Computed values

PBE run on TiSi3O8 (C2/m) finished: static dielectric constant = 28
PBEsol run on In3Ga2AlP6 (P3m1) (remark: doubtful) finished: static dielectric constant = 13
PBE run on α-lithium aluminate, at 12 gigapascals finished: static dielectric constant = 10
PBEsol run on InAlP2 (P-4m2), (001) in-plane biaxial strain of +2%, no out-of-plane cell relaxation (remark: doubtful) finished: static dielectric constant = 13
LDA run on GeSiO4 (I41md) finished: static dielectric constant = 12
r2SCAN run on β-silicon nitride (P63/m) finished: static dielectric constant = 8 [experiment: static permittivity = 7.9 (ceramic, hot-pressed, at 10 GHz)]
r2SCAN run on Al2PAs (F-43m) finished: static dielectric constant = 10
PBEsol run on MgZnO2 (P4/mmm), -1.5% uniaxial strain along [100] finished: static dielectric constant = 16
r2SCAN run on K3ClI2 (P-3m1), under biaxial strain of -2.4% in the (11-20) plane finished: static dielectric constant = 5
PBEsol run on ZnIn2Se4 (I-4), +2.25% biaxial strain in the (001) plane, other dimensions held (remark: doubtful) finished: static dielectric constant = 12
PBE+D3(BJ) run on Ga2SeS (P63mc), (0001) in-plane biaxial strain of +1.5%, no out-of-plane cell relaxation (remark: doubtful) finished: static dielectric constant = 10
PBE run on Cu2InAlO4 (P-3m1), on the lattice of Cu2GaAlO4 finished: static dielectric constant = 9
PBE run on PbClBr (P4/nmm) finished: static dielectric constant = 46
PBE run on parascandolaite (potassium magnesium fluoride) finished: static dielectric constant = 7 [experiment: static permittivity = 5.39 (single crystal, infrared reflectivity at room temperature)]
LDA run on w-aluminum nitride finished: static dielectric constant = 8 [experiment: static permittivity = 9 (wurtzite, at 1 MHz)]
PBEsol run on AlGaAs2 (P-4m2), under biaxial strain of -1.6% in the (001) plane (remark: doubtful) finished: static dielectric constant = 13
r2SCAN+D3(BJ) run on cesium hexafluorosilicate (Fm-3m), +1% strain applied along the [111] axis finished: static dielectric constant = 5
PBEsol run on Al3PAs2 (P3m1) finished: static dielectric constant = 11
r2SCAN run on CdSbS2Br (C2/m), -3% strain applied along the [100] axis finished: static dielectric constant = 37
PBEsol run on GaAlN2 (R-3m), under biaxial strain of -1% in the (0001) plane finished: static dielectric constant = 27
PBE+D3(BJ)-ATM run on Y2InN3 (P-3m1), at 5 GPa finished: static dielectric constant = 39
PBEsol run on B1 rubidium chloride, under biaxial strain of -3% in the (001) plane finished: static dielectric constant = 5 [experiment: unstrained RbCl (Fm-3m): static permittivity = 5 (at 2 MHz)]
PBEsol run on Li4PCl (R-3m), under biaxial strain of -3% in the (0001) plane (remark: doubtful) finished: static dielectric constant = 16
PBEsol run on Al3P2As (Imm2), -0.75% strain applied along the [001] axis finished: static dielectric constant = 11
r2SCAN run on Na6S5O (P31m) finished: static dielectric constant = 8
PBE run on Mg3ZnO4 (P21/m) finished: static dielectric constant = 14
PBE run on zirconium silicate (Cmmm) finished: static dielectric constant = 33 [experiment: ZrSiO4 (tetragonal, I41/amd): static permittivity = 12]
LDA run on ZrSnO4 (Cmmm) finished: static dielectric constant = 18
PBE run on Al3As2Sb (I-4m2), under biaxial strain of -1% in the (001) plane (remark: doubtful) finished: static dielectric constant = 12
PBE run on wurtzite aluminum antimonide, under biaxial strain of -1% in the (10-10) plane (remark: doubtful) finished: static dielectric constant = 13 [experiment: unstrained AlSb (F-43m): static permittivity = 11 (300 K)]
PBEsol run on C5Si (P3m1) finished: static dielectric constant = 8
PBEsol run on silica (P213) finished: static dielectric constant = 4 [experiment: SiO2 (amorphous, vitreous silica): static permittivity = 3.8 (293 K)]